compound  symmetry  system  theory  remark  result  observed
yttrium pyrogermanate (Y₂Ge₂O₇)  #14  -  r2SCAN  -  mean atomic volume 14.0 Å^3/atom  Y2Ge2O7 (P41212): volume 13.02 Å³/atom (diffraction)
BaCd15O16  Im-3m  -  HSE06  -  calculated electronic band gap 0.91 eV  -
Zr₇ReO₁₆  #1  -  r2SCAN  -  total magnetic moment per atom 0.00 Bohr magnetons per atom  -
Ca₃Ag₂Ga₉(021) surface  #59  -  r2SCAN  -  E_surf 0.85 J/m²  -
ScNi₂Ge(110) surface  #225  nonmagnetic calculation  r2SCAN  -  E_vac − EF 3.65 eV  -
Ba2Y2O5  C2/m  K on Ba's site  the study of a defect (r2SCAN, against HSE06's band edges, with one trapped carrier's self-interaction removed)  -  mid-gap defect formation energy in the most favourable chemical-potential limit -0.55 eV  -
SrNi₅As₃(130) surface  #63  nonmagnetic calculation  r2SCAN  -  E_surf 1.16 J/m²  -
Sn₅SbTe₄  #139  -  r2SCAN  -  bulk elastic modulus 44 GPa  -
La2Ti3O9  Pmmm  (010) surface  r2SCAN  -  E_surf 1.13 J/m²  -
Mg2SeS  I-42d  -  r2SCAN  -  hydrogenic donor binding energy 89.4 meV; orbit radius of a donor electron in the hydrogenic model 12.5 Å; static dielectric constant for point-charge screening 6.5  -
V₆GaGe  #200  -  r2SCAN  the magnetic order is undecided  largest site-resolved magnetic moment 0.96 μB; magnetisation μ0M 0.00 T; abs((N_↑ − N_↓)/(N_↑ + N_↓)) at EF 0.00 %; energy of the lowest non-ferromagnetic order relative to the ferromagnetic state -2 meV per magnetic atom  -
chalcopyrite silver indium sulfide  #122  -  DD-r2SCANH with spin-orbit coupling  -  calculated electronic band gap 1.73 eV  band gap 1.87 eV (tetragonal chalcopyrite)